Computed values

KIrO2 in No. 194 / hybrid DFT (HSE06) / calculated Eg (direct): 3.66 eV / calculated band gap including spin-orbit coupling: 3.38 eV
CrSiTeO8 in No. 20 / DFT (r2SCAN) / calculated Eg (direct): 2.48 eV / calculated band gap including spin-orbit coupling: 2.40 eV
BaAg2GeS4 in No. 121 / DFT (r2SCAN) / calculated Eg (direct): 1.50 eV
Zn3TeI4 in No. 119 / hybrid DFT (HSE06) / calculated Eg (direct): 3.03 eV / calculated band gap including spin-orbit coupling: 2.71 eV
BiCuOI2 in No. 129 / HSE06+D3 / calculated Eg (direct): 1.08 eV / mass density: 7.58 g/cm^3
PtSnSe in No. 29 / hybrid DFT (HSE06) / calculated Eg (direct): 0.90 eV / calculated band gap including spin-orbit coupling: 0.71 eV
ZrSn2N4 in No. 74 / hybrid DFT (HSE06) / calculated Eg (direct): 1.60 eV / calculated band gap including spin-orbit coupling: 1.60 eV
pyrochlore lanthanum stannate / hybrid DFT (HSE06) / calculated Eg (direct): 4.40 eV; vs experiment: band gap = 4.5 eV (pyrochlore)
silver thiogallate in No. 33 / hybrid DFT (HSE06) / calculated Eg (direct): 2.42 eV; vs experiment: AgGaS2 (Pna21): band gap = 2.7 eV (nanostructure, 295 K, optical absorption)
Sr3AsN in No. 62 / hybrid DFT (HSE06) / calculated Eg (direct): 1.56 eV / calculated band gap including spin-orbit coupling: 1.54 eV
MgAl2ZrN4 in P-3m1 / hybrid DFT (HSE06) / calculated Eg (direct): 3.09 eV / calculated band gap including spin-orbit coupling: 2.43 eV
CaHf(PO4)2 in No. 62 / hybrid DFT (HSE06) / calculated Eg (direct): 7.22 eV / mass density: 4.40 g/cm^3 / formation energy ΔEcp relative to the most competing phases: -2 meV/atom